Simulation summary

| Crystal | Space group | Theory | Volume [Å3/atom] | observed |
|---|---|---|---|---|
| rhombohedral ordered Na0.75Li0.25NbO3 | R3 | SevenNet-l3i5 (machine-learned potential) | 13.0 | - |
| monoclinic BiSbSe3 | Cc | PBEsol | 26.9 | - |
| trigonal ordered SnSi1.5Ge0.5C2 | P3m1 | SevenNet-0 (machine-learned potential) | 14.5 | - |
| trigonal ordered In0.5Al0.5N | P3m1 | PBE | 13.3 | - |
| bcc In | - | PET-MAD-S 1.6 (machine-learned potential) | 26.4 | In (I4/mmm): volume = 26.14 Å³/atom (diffraction) |
| B2 CoFe | Pm-3m | SevenNet-0 (machine-learned potential) | 11.5 | volume = 11.66 Å³/atom (diffraction) |
| InGa3As4 | P-43m | GFN1-xTB (tight binding) | 24.3 | - |
| monoclinic Ti4AuZn | C2/m | PBEsol | 16.1 | - |